{"formula": "hexagonal BAl3C3", "sg": "P63/mmc", "xc": "DFT-PBEsol", "DOS near E_F (about ±0.4 eV) [states/eV per atom]": 0.059}
{"formula": "pyrite PdSe2", "case": "-0.8% uniaxial strain along [110]", "xc": "PET-OMAD-S (machine-learned potential)", "elastic strain energy [meV/atom]": 0.184, "applied uniaxial stress (σ > 0 for tension) [GPa]": -0.398}
{"formula": "triclinic Hf3Se2S4", "sg": "P-1", "xc": "HSE06@PBE", "computed band-gap energy [eV]": 1.71}
{"formula": "monoclinic LuScSi2O7", "sg": "C2", "case": "+3% biaxial strain in the (001) plane, other dimensions held", "xc": "DFT-PBEsol", "avg. NN distance r_NN [angstrom]": 1.748, "shortest Si nearest-neighbour distance [angstrom]": 1.646, "longest Si bond length in the first coordination shell [angstrom]": 1.658}
{"formula": "orthorhombic SrTiO3", "sg": "Amm2", "case": "+0.8% uniaxial strain along [100]", "xc": "DFT-HSE06", "remark": "doubtful: the cell may not be fully relaxed", "computed min. direct gap [eV]": 3.773, "observed": "unstrained SrTiO3 (cubic perovskite, Pm-3m): smallest direct gap 3.75 eV (Γ-Γ)"}
{"formula": "hexagonal ordered In0.25Al0.75", "sg": "P-6m2", "xc": "DFT-r2SCAN", "remark": "doubtful", "DOS near E_F (about ±0.2 eV) [states/eV per atom]": 0.405, "average v_F [10⁵ m/s]": 11.99}
{"formula": "orthorhombic NaCoO2", "sg": "Pmmn", "xc": "LDA+U", "remark": "doubtful", "net magnetic moment μ [μ_B/atom]": 0.50}
{"formula": "α-NiS", "sg": "P63/mmc", "xc": "SevenNet-0 (machine-learned potential)", "average volume per atom [Å³/atom]": 13.3, "observed": "volume 13.60 Å³/atom (diffraction)"}
{"formula": "tetragonal LiZnPO4", "sg": "I-4", "case": "-1% uniaxial strain along [001]", "xc": "DFT-PBEsol", "mean lateral strain ε_lat [%]": 0.442}
{"formula": "orthorhombic BeGeCTe", "sg": "I212121", "case": "-1.5% biaxial strain in the (010) plane", "xc": "PET-MAD-S 1.6 (machine-learned potential)", "average volume per atom [Å³/atom]": 16.5}
{"formula": "orthorhombic TiSiO4", "sg": "Cmmm", "xc": "DFT-r2SCAN", "direction-averaged hole mass m_h (harmonic mean) [m_0]": 1.851}
{"formula": "tetragonal ordered CdS0.5Te0.5", "sg": "P-4m2", "case": "+1% biaxial strain in the (110) plane", "xc": "DFT-PBE", "elastic strain energy [meV/atom]": 0.615, "half-trace of the in-plane stress tensor (compression negative) [GPa]": 0.410}
{"formula": "orthorhombic Ta2W2CN3", "sg": "Imm2", "case": "+2.4% uniaxial strain along [100]", "xc": "DFT-PBEsol", "average volume per atom [Å³/atom]": 10.6}
{"formula": "Ga3AlO6", "sg": "Cm", "case": "+0.75% shear strain between [100] and [010]", "xc": "DFT-PBEsol", "elastic strain energy [meV/atom]": 0.174, "σ_shear [GPa]": 0.740}
{"formula": "SnCd2Te3", "sg": "I4/mmm", "xc": "PET-MAD-S 1.6 (machine-learned potential)", "average volume per atom [Å³/atom]": 29.5}
{"formula": "CuAu-ordered GaP0.5As0.5", "case": "-1% biaxial strain in the (100) plane", "xc": "DFT-PBEsol", "average volume per atom [Å³/atom]": 21.0}
{"formula": "cubic Pb2ZrNbO6", "sg": "Fm-3m", "case": "+1.5% shear strain between [110] and [001]", "xc": "MACE-MPA-0 (machine-learned potential)", "elastic strain energy [meV/atom]": -19.12, "σ_shear [GPa]": 0.326}
{"formula": "BiAsSeTe2", "case": "isolated sheet", "xc": "DFT-PBE", "avg. NN distance r_NN [angstrom]": 2.937, "thickness excluding van der Waals radii [angstrom]": 6.986, "lattice parameter a [angstrom]": 4.158, "mean distance d_avg of the 6 nearest atoms from the As site [angstrom]": 2.879}
{"formula": "cubic CaF2", "sg": "Fm-3m", "case": "+0.75% uniaxial strain along [110]", "xc": "DFT-r2SCAN", "volumetric mass density [g cm⁻³]": 3.192, "avg. NN distance r_NN [angstrom]": 2.357, "shortest Ca nearest-neighbour distance [angstrom]": 2.357, "longest Ca bond length in the first coordination shell [angstrom]": 2.369, "mean lateral strain ε_lat [%]": -0.227, "observed": "unstrained CaF2 (cubic, Fm-3m): density 3.18 g/cm³ (293 K)"}
{"formula": "monoclinic Li6S2HI", "sg": "C2", "case": "+1.5% biaxial strain in the (001) plane", "xc": "MACE-MPA-0 (machine-learned potential)", "elastic strain energy [meV/atom]": 1.307, "half-trace of the in-plane stress tensor (compression negative) [GPa]": 0.751}
{"formula": "orthorhombic ordered Sn0.25Si0.75", "sg": "Fmm2", "xc": "B3LYP", "computed band-gap energy [eV]": 1.21}
{"formula": "cubic CuS2", "sg": "Pa-3", "xc": "DFT (LDA)", "DOS near E_F (about ±0.4 eV) [states/eV per atom]": 0.498}
{"formula": "IrPS", "sg": "Pmn21", "xc": "PET-MAD-S 1.6+D3(BJ) (machine-learned potential)", "average volume per atom [Å³/atom]": 15.5}
{"formula": "trigonal WTaRh3Al7", "sg": "P312", "xc": "PET-OMAD-S (machine-learned potential)", "ΔE_f [eV/atom]": -0.38}
{"formula": "monoclinic ordered CuIn0.5Al0.5O2", "sg": "C2/m", "case": "+0.5% biaxial strain in the (001) plane", "xc": "RPBE", "computed band-gap energy [eV]": 0.65}
{"formula": "rock-salt HfN", "sg": "Fm-3m", "case": "+2.4% biaxial strain in the (001) plane", "xc": "PET-OMat-S (machine-learned potential)", "remark": "without LO-TO splitting", "highest-frequency Γ mode without LO–TO splitting [1/cm]": 494}
{"formula": "hexagonal ScNbS4", "sg": "P-6m2", "xc": "PBE+D3(BJ)", "volumetric mass density [g cm⁻³]": 3.811, "avg. NN distance r_NN [angstrom]": 2.498, "lattice parameter a [angstrom]": 3.520, "unit-cell parameter c [angstrom]": 10.81, "mean distance d_avg of the 3 nearest atoms from the S site [angstrom]": 2.498}
{"formula": "MoSe2", "case": "isolated sheet, -0.5% biaxial strain in its plane", "xc": "DFT-PBEsol", "remark": "without LO-TO splitting", "highest-frequency Γ mode without LO–TO splitting [1/cm]": 357}
{"formula": "matlockite-type SrFCl", "case": "+3% uniaxial strain along [100]", "xc": "DFT-r2SCAN", "remark": "doubtful", "direction-averaged hole mass m_h (harmonic mean) [m_0]": 1.552}
{"formula": "monoclinic Li7Mn4IrO12", "sg": "C2", "xc": "MACE-MPA-0 (machine-learned potential)", "remark": "without LO-TO splitting", "highest-frequency Γ mode without LO–TO splitting [1/cm]": 605}
{"formula": "tetragonal Ba2HfPbO6", "sg": "P4/mmm", "xc": "DFT-r2SCAN", "electron effective mass m* [m_0]": 0.22}
{"formula": "VPt2Se4Te2", "sg": "C2/m", "xc": "vdW-DF", "remark": "doubtful: it includes the strain energy of another functional's geometry", "ΔE_f [eV/atom]": -0.21}